| formula | symmetry | system | method | remark | result | measured |
|---|---|---|---|---|---|---|
| PbUO4 | Pbcm | - | a photodiode's simulation (drift-diffusion, with HSE06's gap and AMSET on r2SCAN's bands) | - | photodetector bandwidth 0.55 GHz; bandwidth-efficiency product 0.55 GHz; J_sat 96.4 A/cm²; QE (λ = 248 nm) 100 % | - |
| La₆FePb₂ | #225 | - | r2SCAN | - | density 7.61 g cm⁻³; formation energy with respect to competing phases 29 meV atom⁻¹; cohesive energy of the solid 4.19 eV atom⁻¹; total density of states (TDOS) at E_F 0.69 per eV per atom | - |
| ordered W₀.₇₅Mo₀.₂₅ | #225 | - | r2SCAN, from the Fermi surface | - | mean free-carrier plasma frequency ω_pl 7.19 eV | - |
| Pt₇Au₂ | #162 | (11-20)-oriented surface | r2SCAN+rVV10 | - | WF 5.62 eV | - |
| orthorhombic Ni₃Sb | - | - | revTPSS | - | density 9.93 g cm⁻³; total density of states (TDOS) at E_F 0.71 per eV per atom | - |
| Zn₂WO₄ | #44 | gap: G0W0, wavelength: 248, thickness: 500 | r2SCAN with independent particles and G0W0's gap, where absorption reaches 1 per μm | by direct transitions alone, 0.16 eV above the indirect gap | absorption onset (α = 1 μm⁻¹) 2.02 eV | - |
| NaAsTe₂ | #166 | - | r2SCAN+rVV10 | - | density 5.21 g cm⁻³; formation energy with respect to competing phases 40 meV atom⁻¹; cohesive energy of the solid 2.71 eV atom⁻¹ | - |
| BaMg3GeN4 | Cm | - | r2SCANh | - | magnetization M 0.00 μB per atom | - |
| NdBr₂Cl | #6 | - | HSE06 | 4f levels left out | calculated VBM–CBM gap 4.66 eV | - |
| scheelite-type SrMoO₄ | - | - | an independent-particle absorption spectrum (r2SCAN, shifted to HSE06's gap) | - | calculated offset of the absorption edge above E_g 0.26 eV; birefringence value (Δn) at λ = 589 nm 0.046; 589 nm refractive index 1.99 | refractive index = 1.94 (scheelite, single crystal) |
| ordered ZnSe₀.₅S₀.₅ | #115 | - | a thermal average over PBEsol's bands (fitted to HSE06's, with spin-orbit coupling) | - | conductivity effective mass of holes from the HSE06 band structure 0.750 m_e | - |
| V₅GeB₂ | #140 | - | r2SCAN+rVV10 | - | magnetization M 0.00 μB per atom | - |
| V5Te8 | C2/m | - | r2SCAN | - | maximum on-site magnetic moment 2.01 μB; magnetisation μ_0M 0.32 T; absolute spin polarisation at the Fermi level 79 %; E(lowest non-FM order) − E(FM) 16 meV per magnetic atom | - |
| Li2Ni7Ga3 | Fmmm | - | r2SCAN | - | electron–phonon coupling constant times mean square phonon energy in r2SCAN 77 meV²; Allen-Dynes logarithmic average frequency ω_ln calculated with the r2SCAN functional 17.1 meV | - |
| Cs₂SnTe₅ | #140 | temperature: 300 | HSE06 | - | phonon thermal conductivity along c at room temperature from Boltzmann transport calculations with the HSE06 hybrid functional 0.61 W/mK | - |
| Sc₃SiC₃ | #63 | - | G0W0@r2SCAN | - | inelastic lifetime τ of 2 eV electrons in the G0W0 approximation 5.8 fs; mean free path for inelastic scattering of 2 eV electrons at the G0W0 level 2.7 nm; mean free path for inelastic scattering of 5 eV electrons at the G0W0 level 0.5 nm; hot-hole lifetime at 2 eV (G0W0) 3.9 fs; inelastic scattering length of holes at 2 eV in the G0W0 approximation 0.9 nm | - |
| Sc₂TeSe₂ | #71 | temperature: 300, mass of: Se, mass: 32.1 | Boltzmann equation in r2SCAN+rVV10, with Se's mass set to 32.1 | - | off-diagonal share of the phonon thermal conductivity at room temperature from r2SCAN Boltzmann transport with one atomic species assigned a different mass 2.08 %; four-phonon scattering fraction for heat-carrying modes at room temperature from the Boltzmann transport equation with r2SCAN and an altered atomic mass for one element 15.9 %; phonon mean free path at 50% cumulative lattice thermal conductivity at room temperature (BTE, r2SCAN, one element's mass changed) 37.7 nm; κ_ph,a (300 K, r2SCAN BTE, modified mass for one atomic species) 7.78 W/mK; phonon thermal conductivity along the b axis at room temperature from r²SCAN Boltzmann transport calculations with the mass of one atomic species modified 8.33 W/mK; lattice thermal conductivity along the c axis at room temperature (BTE, r2SCAN, one element's mass modified) 5.41 W/mK | - |
| ordered Mg₀.₈Cd₀.₂Te | #82 | - | r2SCAN | - | calculated E_P at the smallest direct gap 12.28 eV | - |
| NbN | Fm-3m | - | r2SCAN | - | calculated VBM–CBM gap 0.00 eV | band gap = 0 eV (a metal, no gap) |
| KLaSi(CN₂)₄ | #18 | - | r2SCAN+rVV10 | - | density 2.49 g cm⁻³; formation energy with respect to competing phases 42 meV atom⁻¹; cohesive energy of the solid 5.91 eV atom⁻¹ | - |
| K₂LiGaF₆ | #225 | - | r2SCAN | - | calculated VBM–CBM gap 7.59 eV | - |
| CdGa4As4S | R3m | - | DD-RSH-CAM with spin-orbit coupling | - | offset of the lowest direct gap above the band gap calculated with DD-RSH-CAM 0.00 eV | - |
| mullite-type Al₅O₆(BO₃) | - | - | HSE06 | - | κ_ph at room temperature along the most thermally conductive direction, from the BTE at the HSE06 level 11.66 W/mK; Δκ_L/κ_L from natural to isotopically pure composition (HSE06, 300 K) 0.22 % | - |
| 1T-NbTe₂ | - | - | r2SCAN+rVV10 | - | ω_p,mid/ω_p,max (principal values) 1; solar absorption efficiency of a flat surface 56 %; visible light transmittance of a film 10 nm thick 49 %; −ε′/ε″ (633 nm) 0.00; reflectance at 633 nm 40 %; reflectivity difference ΔR between polarisations at λ = 633 nm 13 points | - |
| Hg4Te3S | P-4m2 | (110) surface | r2SCAN+rVV10 | - | ionization potential 5.32 eV | - |
| Zn2TiON2 | P63mc | - | r2SCAN | - | electronic contribution to the dielectric constant 6.11; lowest optical phonon frequency at Γ 92 cm⁻¹; top of the phonon spectrum at Γ with the LO–TO correction applied 782 cm⁻¹; average frequency ω_avg of the polar lattice vibrations 411 cm⁻¹ | - |
| Li₂FeScSi₄O₁₂ | #5 | - | r2SCAN+U | - | magnetization M 0.00 μB per atom | - |
| AgCu₂SbTe₄ | #121 | - | r2SCAN+rVV10 | - | density 6.20 g cm⁻³; formation energy with respect to competing phases 43 meV atom⁻¹; cohesive energy of the solid 3.08 eV atom⁻¹; total density of states (TDOS) at E_F 0.12 per eV per atom | - |
| Mo₂SBr₂ | #63 | - | perturbation theory (r2SCAN) | - | clamped-ion permittivity ε_∞ used for AMSET transport calculations 8.2 | - |
| Ti₈O₁₃ | #148 | - | HSE06 | - | calculated VBM–CBM gap 0.53 eV | - |
| La4BiSe3 | R-3m | - | r2SCAN | - | resistivity ρ at 300 K 41.8 uOhm cm | - |
| Ti₃MoB₄ | #6 | - | r2SCAN, from the Fermi surface | - | mean free-carrier plasma frequency ω_pl 3.58 eV | - |